Simulation summary

Q: What does HSE06 give for TiNi7 [P-6m2] (remark: doubtful)?
A: The mean atomic volume is 11.4 Å^3/atom.

Measurements on B2O3 (P3121) find a volume of 9.05 Å³/atom (diffraction).
Task: estimate the SCAN result for α-B2O3 (starting from the P3121 structure).
Answer: mean atomic volume 9.0 Å^3/atom

Task: estimate the GGA-PBEsol result for ordered Ba1.5Sr0.5PbO3 [P-3m1].
Answer: mean atomic volume 20.1 Å^3/atom

Task: estimate the MACE-MPA-0 (machine-learned potential) result for HfRu5Si4 [P4/mmm].
Answer: mean atomic volume 13.5 Å^3/atom

Task: estimate the GGA-PBEsol result for Pd2GaS3 [Cm].
Answer: mean atomic volume 18.7 Å^3/atom

Task: estimate the r²SCAN result for YGaN2 [P3m1].
Answer: mean atomic volume 14.8 Å^3/atom

Task: estimate the GGA-PBEsol result for LaRuPbSi [P2_1/m].
Answer: mean atomic volume 21.9 Å^3/atom

Q: What does rVV10 give for MgCo4Ga3 [P4/mmm]?
A: The mean atomic volume is 12.4 Å^3/atom.

Task: estimate the r2SCAN+D3(BJ) result for In5GaSe6 [Cm].
Answer: mean atomic volume 28.7 Å^3/atom

Q: What does GGA-PBEsol give for Al3PAs2 [I-4m2]?
A: The mean atomic volume is 22.1 Å^3/atom.

Task: estimate the MACE-MPA-0 (machine-learned potential) result for ordered GaTe0.5Se0.5 [Ima2] (-1.5% biaxial strain parallel to (001)).
Answer: mean atomic volume 27.4 Å^3/atom

Q: What does GGA-PBEsol give for BAl4AsSb4 [Imm2]?
A: The mean atomic volume is 25.6 Å^3/atom.

Task: estimate the GGA-PBEsol result for Zr3P4 [I-43d].
Answer: mean atomic volume 16.9 Å^3/atom

Q: What does GGA-PBEsol give for CrMoN2 [P4/mmm] (at 3 GPa)?
A: The mean atomic volume is 9.2 Å^3/atom.

Task: estimate the PET-OMat-S (machine-learned potential) result for CuPt3Au3In3 [P3m1].
Answer: mean atomic volume 19.4 Å^3/atom

Task: estimate the r2SCAN+rVV10 result for Ag4Au5Mn [P2/m] (remark: not the ground state).
Answer: mean atomic volume 16.9 Å^3/atom